Benchmark for C12H5Cl5 (P-1)

Volume
- expt.: 14.60 Å³/atom (296 K, diffraction)
- calculated, r2SCAN+rVV10: 13.81 Å³/atom